CuBO2 in I-42d, at 300 K / r²SCAN / lattice thermal conductivity 5.2 W/(m K) / isotopically pure lattice thermal conductivity 5.2 W/(m K) / lattice thermal conductivity in 100 nm grains 4.3 W/(m K) / lattice thermal diffusivity 1.6 mm²/s / isochoric heat capacity 3.26 MJ/(m³ K) / heat capacity weighted anharmonic linewidth percent of frequency 3.5
MgZn2Se3 in Cc, at 300 K / r²SCAN / lattice thermal conductivity (a) 12 W/(m K) / lattice thermal conductivity (b) 11 W/(m K) / lattice thermal conductivity (c) 12 W/(m K) [lab value: MgZn2Se3 (alloy, P63mc): thermal conductivity 2.287 W/(m K) (295 K, photopyroelectric calorimetry)]
melilite-type Sm$_{2}$Be$_{2}$GeO$_{7}$, 600 K / r²SCAN / lattice thermal conductivity (a) 3.5 W/(m K) / lattice thermal conductivity (b) 3.5 W/(m K) / lattice thermal conductivity (c) 3.9 W/(m K)
LiBaZr2F11 in I4/m, at 300 K / r²SCAN / lattice thermal conductivity 2.1 W/(m K) / isotopically pure lattice thermal conductivity 2.1 W/(m K) / lattice thermal conductivity in 100 nm grains 1.8 W/(m K) / lattice thermal diffusivity 0.75 mm²/s / isochoric heat capacity 2.76 MJ/(m³ K) / heat capacity weighted anharmonic linewidth percent of frequency 4.0
LaBiO$_{4}$ in C2/c, monoclinic, 600 K / r²SCAN / lattice thermal conductivity (a) 2.8 W/(m K) / lattice thermal conductivity (b) 2.0 W/(m K) / lattice thermal conductivity (c) 2.5 W/(m K)
Cu$_{2}$MnSiSe$_{4}$ in Pmn2$_{1}$, orthorhombic, 300 K / r²SCAN / lattice thermal conductivity (a) 3.3 W/(m K) / lattice thermal conductivity (b) 2.9 W/(m K) / lattice thermal conductivity (c) 3.6 W/(m K)
MnInGaS$_{4}$ in R3m, rhombohedral, 600 K / r2SCAN+rVV10 (remark: metallic, and in good metals electrons carry most of the heat; the lattice part leaves out scattering by electrons, so may be too high) / lattice thermal conductivity (a) 2.8 W/(m K) / lattice thermal conductivity (b) 2.8 W/(m K) / lattice thermal conductivity (c) 0.76 W/(m K)
Mg2NiO4 in Imma, at 300 K / r2SCAN+U / lattice thermal conductivity (a) 39 W/(m K) / lattice thermal conductivity (b) 27 W/(m K) / lattice thermal conductivity (c) 28 W/(m K)
MgCrF4 in C2/c, at 300 K / r2SCAN+U / lattice thermal conductivity (a) 5.6 W/(m K) / lattice thermal conductivity (b) 2.2 W/(m K) / lattice thermal conductivity (c) 5.7 W/(m K)
TiB in Pnma, orthorhombic, 600 K / r²SCAN (remark: metallic, and in good metals electrons carry most of the heat; by r2SCAN, their part is 46 W/(m K) at 300 K; the lattice part leaves out scattering by electrons, so may be too high) / lattice thermal conductivity 32 W/(m K) / isotopically pure lattice thermal conductivity 34 W/(m K) / lattice thermal conductivity in 100 nm grains 17 W/(m K) / lattice thermal diffusivity 9.1 mm²/s / isochoric heat capacity 3.54 MJ/(m³ K) / heat capacity weighted anharmonic linewidth percent of frequency 0.90
VO(PO$_{4}$) in P4/n, tetragonal, 600 K / r2SCAN+rVV10 / lattice thermal conductivity 4.9 W/(m K) / isotopically pure lattice thermal conductivity 4.9 W/(m K) / lattice thermal conductivity in 100 nm grains 4.3 W/(m K) / lattice thermal diffusivity 1.5 mm²/s / isochoric heat capacity 3.16 MJ/(m³ K) / heat capacity weighted anharmonic linewidth percent of frequency 3.2
TiAl$_{2}$ in I4$_{1}$/amd, tetragonal, 600 K / r²SCAN (remark: metallic, and in good metals electrons carry most of the heat; by r2SCAN, their part is 43 W/(m K) at 300 K; the lattice part leaves out scattering by electrons, so may be too high) / lattice thermal conductivity 10 W/(m K) / isotopically pure lattice thermal conductivity 10 W/(m K) / lattice thermal conductivity in 100 nm grains 8.4 W/(m K) / lattice thermal diffusivity 4.0 mm²/s / isochoric heat capacity 2.54 MJ/(m³ K) / heat capacity weighted anharmonic linewidth percent of frequency 0.82